| compound | symmetry | system | theory | result | experiment |
|---|---|---|---|---|---|
| CdZrN2 | R-3m | - | vdW-DF-cx | formation energy -0.87 eV per atom | - |
| tetragonal NZr2 | P4_2/mnm, No. 136 | - | DFT-r2SCAN | lattice constant a 5.415 Å; lattice constant c 3.305 Å; density 6.732 g/cm³; mean distance to the nearest neighbour 2.271 Å; shortest distance from N to its first shell of neighbours 2.271 Å; longest distance from N to its first shell of neighbours 2.271 Å | - |
| orthorhombic O6PbRu2Sr | Amm2, No. 38 | - | DFT-PBEsol | formation energy -1.45 eV per atom | - |
| gamma-copper(I) bromide | F-43m, No. 216 | (111)-plane biaxial strain: +1% | DFT-PBE | electron effective mass 0.12 electron masses | unstrained CuBr (cubic (Td), F-43m): electron mass = 0.25 m_e (single crystal) |
| monoclinic yttrium oxide | P2_1/m, No. 11 | (010) in-plane biaxial strain of +1.5%, no out-of-plane cell relaxation | DFT-PBE | electron effective mass 1.04 electron masses | - |
| monoclinic ordered Ga0.75Al0.25N | Cm, No. 8 | - | WC | electron effective mass 0.20 electron masses | - |
| rhombohedral ordered AlP0.5As0.5 | R3m, No. 160 | (0001) in-plane biaxial strain of +4.5%, no out-of-plane cell relaxation | RPBE | energy relative to the unstrained cell 45.62 meV/atom; mean in-plane stress, positive in tension 6.495 GPa | - |
| tetragonal ordered ZrGe0.5Si0.5O4 | I-4, No. 82 | - | rigid-ion Morse (force field) | volume 10.2 Å³ per atom | - |
| wurtzite silicon carbide | - | (10-10) in-plane biaxial strain of +1.5%, no out-of-plane cell relaxation | HSE06@PBE | theoretical band gap 3.13 eV | unstrained SiC (2H, P63mc): band gap = 3.2 eV |
| wurtzite AlN | P63mc | +3.6% uniaxial strain along [11-20], other dimensions held | WC | theoretical band gap 3.59 eV | unstrained AlN (wurtzite, P63mc): band gap = 6.2 eV (298 K) |
| rhombohedral cobalt monogermanide | R-3m, No. 166 | (11-20) in-plane biaxial strain of +1%, no out-of-plane cell relaxation | DFT-PBEsol | mean distance to the nearest neighbour 2.453 Å; shortest distance from Ge to its first shell of neighbours 2.453 Å; longest distance from Ge to its first shell of neighbours 2.461 Å | - |
| monoclinic ordered PtS0.5Se1.5 | Pm, No. 6 | Pm site ordering, fraction of unlike pairs = 33% | rVV10 | density of states within about 0.4 eV of the Fermi level 0.198 states/eV per atom | - |
| cubic zirconium nitride fluoride | P-43m, No. 215 | - | SevenNet-0 (machine-learned potential) | formation energy -2.36 eV per atom | - |
| MgZnSi2O6 | R3 | - | PET-OMAD-S (machine-learned potential) | shear modulus (Hill average) 101.4 GPa; Young's modulus (Hill average) 259.5 GPa; elastic constant C11 423.3 GPa; elastic constant C12 149.1 GPa; elastic constant C13 84.28 GPa; elastic constant C33 320.6 GPa | - |
| monoclinic Ge3Si2Sn | Cm, No. 8 | ordered variant in Cm | revPBE | theoretical band gap 0.00 eV | - |
| tetragonal CuLaO4Sr | I4mm, No. 107 | (001)-plane biaxial strain: -3% | DFT-r2SCAN | volume 12.8 Å³ per atom | - |
| monoclinic ordered Ta0.5Nb0.5B | P2_1/m, No. 11 | P21/m site ordering, fraction of unlike pairs = 40% | PET-OMat-S (machine-learned potential) | volume 11.5 Å³ per atom | - |
| orthorhombic HfSn | Pnma, No. 62 | - | SCAN | theoretical band gap 0.00 eV | - |
| HfSiGe2 | P-4m2 | - | PET-OMAD-S (machine-learned potential) | lowest optical phonon at the zone centre (negative if imaginary) 46.07 cm⁻¹ | - |
| tetragonal ordered In0.5Ga0.5N | P-4m2, No. 115 | - | HSEsol | theoretical band gap 1.37 eV | In0.5Ga0.5N (alloy, wurtzite, P63mc): band gap = 1.75 eV (film, 295 K, optical absorption) |
| NbRh | P4/mmm | - | DFT (LDA) | theoretical band gap 0.00 eV | band gap = 0 eV (L1_0, a metal, no gap) |
| rhombohedral C5Hf8 | R-3m, No. 166 | - | SevenNet-l3i5 (machine-learned potential) | bulk modulus 166 GPa | - |
| tetragonal ordered In0.5Al0.5P0.5Sb0.5 | P-4m2, No. 115 | ε_[100] = -3%, uniaxial | DFT-PBEsol | theoretical band gap 0.00 eV | - |
| LiAgO | C2/c | at 2.5 GPa | DFT-r2SCAN | volume 12.6 Å³ per atom | - |